Simulation summary

Within WC, InAlN2 (indium aluminum nitride) in R3m, no. 160 (at 1.5 gigapascals) is found to have a cell volume per atom of 13.0 Å³ per atom. Within PBEsol, palladium in I4/mmm, no. 139 is found to have a density of electronic states g(E) within roughly 0.2 eV on either side of the Fermi level of 1.512 states/eV per atom and an avg. Fermi velocity vF of 4.220 10⁵ m/s. Experimentally, unstrained CuF2 (monoclinic distorted rutile, P21/c) has an ordered moment of 0.75 μB (for Cu, neutron powder diffraction). Within r²SCAN+D3(BJ), CuF2 in Pbca (+0.5% uniaxial strain along [100]) is found to have a largest single-site spin moment (m_max) of 0.742 Bohr magnetons, a strain energy of 0.073 meV atom⁻¹ and an applied uniaxial stress (σ > 0 for tension) of 0.411 GPa. Within LDA, Mg2ZrSnO6 (magnesium zirconium tin oxide) in P4/mmm, no. 123 is found to have a ρ_calc of 4.589 g/cc, a mean nearest-neighbour distance of 2.157 Å, a lattice parameter along the a axis of 5.646 Å, a c-axis lattice parameter of 4.024 Å and a mean distance d_avg of the 12 nearest atoms from the Mg site of 2.831 Å. SrZrN2 (strontium zirconium nitride) in R-3m, no. 166 was studied in LDA (remark: doubtful: the gap is so narrow that the bands may be crossed or inverted), where its calculated Eg equals 0.10 eV. In3Ga3PAs5 in Pmm2, no. 25 (-0.75% [001] uniaxial strain) was studied in PET-OMat-S (machine-learned potential), where its cell volume per atom equals 26.1 Å³ per atom. When BN (P63/mmc) is measured, the highest zone-centre phonon is 1367 cm⁻¹ (hexagonal, AA' stacking, infrared spectroscopy). BN in P63/mmc was studied in rVV10 (remark: without LO-TO splitting), where its highest-frequency Γ mode without LO–TO splitting equals 1330 cm-1. BiSbSe2Te in R3m, no. 160 (+0.75% isotropic strain within the (0001) plane) was studied in revPBE+D3, where its strain energy equals 0.734 meV atom⁻¹ and its mean in-plane stress (negative in compression) equals 0.572 GPa. Measurements on unstrained Mg3Au (P63/mmc) find a volume of 19.72 Å³/atom (diffraction). the Mg-Au compound Mg3Au in P63/mmc, no. 194 (-1.6% isotropic strain within the (0001) plane) was studied in EAM (force field), where its cell volume per atom equals 22.2 Å³ per atom. Within EAM (force field), titanium monoaluminide in P-6m2, no. 187 (+2% isotropic strain within the (0001) plane) is found to have a lowest zone-centre optic mode frequency (negative when imaginary) of 179.4 cm-1. Within GW (G0W0 from PBE), SnGeTe2 in Cm, no. 8 ([001], [010] shear strain component = +2.4%) is found to have a calculated minimum vertical band gap of 0.380 eV. Within PBEsol, Rh5B4 (rhodium boride) in P63/mmc, no. 194 (+2.4% isotropic strain within the (10-10) plane) is found to have a strain energy of 11.62 meV atom⁻¹ and a mean in-plane stress (negative in compression) of 7.249 GPa. Within PBEsol, PbNbO3 in Pm-3m is found to have an E_form of -2.11 eV atom⁻¹. Within vdW-DF-cx, Pb4ICl7 in Pm, no. 6 is found to have an E_form of -1.34 eV atom⁻¹. Experimentally, MoSSe (P3m1) has an optical gap of 1.78 eV (film, 1 layer, 0 K, photoluminescence of the neutral exciton). MoSSe in P-6m2, no. 187 ([1-100], [0001] shear strain component = +2.25%) was studied in GFN1-xTB (tight binding) (remark: doubtful: it relaxed to a cell whose proportions differ from the given one's by over 8%), where its calculated Eg equals 0.52 eV. Hf2GeO6 in P-3m1, no. 164 was studied in r2SCAN, where its hole conductivity effective mass (directional harmonic mean) equals 0.998 m_0. Within PBEsol, Hf2TiGeO8 in P2, no. 3 (-1.5% [001] uniaxial strain) is found to have a cell volume per atom of 12.4 Å³ per atom. Pt2Ni2GeSi3 in Pm, no. 6 (-1.6% isotropic strain within the (001) plane) was studied in PBE, where its density of electronic states g(E) within roughly 0.2 eV on either side of the Fermi level equals 0.343 states/eV per atom. titanium monosilicide in P4/nmm, no. 129 was studied in r2SCAN, where its density of electronic states g(E) within roughly 0.2 eV on either side of the Fermi level equals 0.938 states/eV per atom. Within optB88-vdW, Fe2AsBr in P-6m2, no. 187 (ferromagnetic (10-10) sheets with alternating magnetization) is found to have a net magnetization of 0.00 μB/atom. Within r²SCAN+D4, the Au-Cu compound Au2Cu in P-3m1, no. 164 (+1.5% (0001) biaxial strain, out-of-plane dimension fixed) is found to have a density of electronic states g(E) within roughly 0.2 eV on either side of the Fermi level of 0.276 states/eV per atom and an avg. Fermi velocity vF of 11.96 10⁵ m/s. Within PBEsol, spinel nickel thioindate is found to have a density of electronic states g(E) within roughly 0.4 eV on either side of the Fermi level of 0.663 states/eV per atom, a spin polarization around the Fermi energy of -26.07 % and a largest single-site spin moment (m_max) of 0.724 Bohr magnetons. CdZnSSe in Pmm2, no. 25 (at 1 gigapascals) was studied in GLLB-SC, where its hole conductivity effective mass (directional harmonic mean) equals 0.343 m_0. In3Ga2AlN6 (indium gallium aluminum nitride) in Cm, no. 8 was studied in PBEsol+D3(BJ), where its hole conductivity effective mass (directional harmonic mean) equals 0.244 m_0.